Calculated properties

- diamond-cubic Ge (space group Fd-3m), (111) surface, 10.0 Å film, hydrogen-capped: GGA-PBEsol electron affinity χ 4.23 eV
- Ge2N8Si3Sn (space group Pm), neutral nitrogen vacancy defect (Vac_N) (site 8 of 8), 28-site supercell, all Δμ = 0 relative to the elemental phases: LDA (remark: doubtful: it includes the strain energy of another functional's geometry) ΔEf 5.81 eV
- Mo3S4Te4W (space group Pm), neutral molybdenum vacancy defect (Vac_Mo) (site 3 of 3), periodic cell with 24 atoms: rev-vdW-DF2 mean radial shift ⟨Δr⟩ of the defect's first neighbours (negative if inward) -0.063 Å, largest displacement magnitude among host-lattice atoms 0.387 Å
- Mo3Se2Te6W (space group P3m1), neutral molybdenum vacancy defect (Vac_Mo) (site 1 of 3), 36-site supercell, all Δμ = 0 relative to the elemental phases: GGA-PBE (remark: doubtful: it includes the strain energy of another functional's geometry) ΔEf 3.50 eV
- rock-salt strontium selenide (1 1 0) surface (space group Fm-3m), t_film = 19.7 Å: LDA ionization energy 4.35 eV
- Cu (space group Fm-3m): LDA volume per atom 10.9 Å^3/atom [observed: volume 11.79 Å³/atom (293 K, diffraction)]
- Mg4O8SiSn (space group F-43m), neutral tin-on-magnesium antisite defect (Sn_Mg), periodic cell with 28 atoms: PBE0@PBE (remark: doubtful) calculated largest eigenvalue gap in the neighborhood of the Fermi level 2.405 eV
- NZr2 (0 0 1) surface (space group P42/mnm), t_film = 6.5 Å: GGA-PBEsol density of electronic states g(E) within roughly 0.2 eV on either side of the Fermi level 0.930 states/eV per atom
- BeS3SeZn3 (11-20) surface (space group P3m1), t_film = 9.4 Å: GGA-PBEsol calculated lowest direct band-gap energy E_dir 2.494 eV
- ZrTi3Si4 (space group Cmc21), Al substituting for Si (site 3 of 3), 1 in 16: GGA-PBE substitution energy E_sub 0.83 eV
- B2 CoFe, neutral iron vacancy defect (Vac_Fe), periodic cell with 32 atoms: PW91 density of electronic states g(E) within roughly 0.4 eV on either side of the Fermi level 0.690 states/eV per atom, DOS spin polarization near EF -54.05 %, total spin magnetic moment of the cell 68.08 μ_B, largest local spin magnetic moment μ_spin 2.714 μ_B
- TiAs (space group P63/mmc), (11-20) surface, 5.5 Å film: GGA-PBE work function 4.33 eV